Simulation summary

HfZrS6 (space group Pm), two-dimensional crystal, 1 monolayer by PBE0@PBE (remark: doubtful) => ionization potential (IP) 6.89 eV
GeCrTe3, Ga_Cr center in a sheet, site fraction 1/6 by HSE06 hybrid DFT => ionization potential (IP) 5.33 eV
ferroelectric LiNbO3 (space group R3c), (11-20) surface, 7.6 Å film by DFT-LDA => ionization potential (IP) 7.43 eV
SnS2 (space group Fd-3m), (001) surface, 7.8 Å film by HSE06@PBE => ionization potential (IP) 6.61 eV [experimental value: SnS2 (2H polytype, hexagonal layered, P-3m1): ionisation energy 6.44 eV (single crystal, (001) face, 300 K, XPS valence band and secondary electron cut-off)]
cubic silver oxide (1 1 1) surface (space group Pn-3m), film thickness 10.9 Å by HSEsol => ionization potential (IP) 5.83 eV
AlGaN2 (space group P3m1), (11-20) surface, 6.3 Å film by DFT (PBE) => ionization potential (IP) 5.82 eV
AlIn5As6 (0 1 0) surface (space group Cm), film thickness 19.2 Å by DFT (PBE) => ionization potential (IP) 4.79 eV
InSbSeTe2 (space group R3m), two-dimensional crystal, 1 monolayer by LAK (remark: doubtful) => ionization potential (IP) 5.55 eV
BaTe (barium telluride), (110)-oriented film, about 10 Å thick, with strontium in place of the outermost barium by WC => ionization potential (IP) 4.05 eV
AlH3 (space group Pnnm), (010) surface, 3.7 Å film by HSE03 => ionization potential (IP) 6.79 eV
B2AsSb (11-20) surface (space group R3m), film thickness 3.5 Å by r2SCAN meta-GGA => ionization potential (IP) 5.33 eV
AlN (space group Fm-3m), (001) surface, 18.2 Å film by HSE06@PBE => ionization potential (IP) 5.54 eV [experimental value: AlN (P63mc): ionisation energy 9.5 eV (air-exposed epitaxial film, unchanged after sputter and anneal, synchrotron ARUPS)]
BaMgC2O6 (space group R-3m), (11-20) surface, 5.0 Å film by DFT-LDA => ionization potential (IP) 6.75 eV
Sb2SeTe2 (space group R3m), two-dimensional crystal, 2 layers thick by HSE06@PBE (remark: doubtful) => ionization potential (IP) 4.50 eV
YSc2N3 (0 1 0) surface (space group Immm), film thickness 9.3 Å by DFT (PBEsol) => ionization potential (IP) 3.36 eV
GeSiO4 (space group P21/c), (001) surface, 9.4 Å film by PBE+D3 => ionization potential (IP) 7.14 eV